DFT results

## InCl (indium chloride) (Cmcm, no. 63)
PET-OMat-S (machine-learned potential) results
atomic volume: 31.2 Å^3/atom
measured: InCl (P213): volume = 29.56 Å³/atom (diffraction)

## RuS2 (Pnnm)
DFT-PBE results
atomic volume: 15.7 Å^3/atom
measured: RuS2 (Pa-3): volume = 14.72 Å³/atom (diffraction)

## NaCl-type CsBr
PET-OMat-S (machine-learned potential) results
atomic volume: 50.6 Å^3/atom

## ordered Sn0.4Ge0.2Si0.4 (R3m, no. 160), +2% biaxial strain in the (0001) plane
DFT-PBEsol results
atomic volume: 26.9 Å^3/atom

## LiMnPO4 (R-3, no. 148)
DFT-PBE results
remark: not the ground state
atomic volume: 12.2 Å^3/atom
measured: LiMnPO4 (Pnma): volume = 10.81 Å³/atom (diffraction)

## BaNiO3-type BaZrSe3
DFT-PBE results
atomic volume: 29.0 Å^3/atom

## Sn2Ge3S2Te3 (Cm, no. 8), -0.8% uniaxial strain along [010]
DFT-r2SCAN results
atomic volume: 27.2 Å^3/atom

## CdHgZn2S4 (cadmium mercury zinc sulfide) (P3m1, no. 156)
DFT-PBE results
atomic volume: 23.3 Å^3/atom